intermetallic LaPt$_{5}$ (P6/mmm), with the lattice vectors of LaZn$_{5}$ by PBEsol -> phonon contribution to the basal-plane electrical resistivity at 300 K 30.50 μΩ·cm, phonon-limited resistivity along the c axis at 300 K 12.25 μΩ·cm, electron-phonon coupling constant λ 0.481, mean free path l$_{e}$ of conduction electrons at 300 K 5.155 nm
SbI (P6$_{3}$/mmc) by WC (remark: doubtful) -> mean magnitude of the group velocity on the Fermi surface 7.422 10⁵ m/s
platinum sulfide PtS (P4$_{2}$/mmc) by PET-MAD-S 1.6 (machine-learned potential) -> atomic volume 18.6 Å3/atom; vs measured: volume = 18.36 Å³/atom (diffraction)
intermetallic NiCuSn (P3m1) by r2SCAN -> atomic volume 15.6 Å3/atom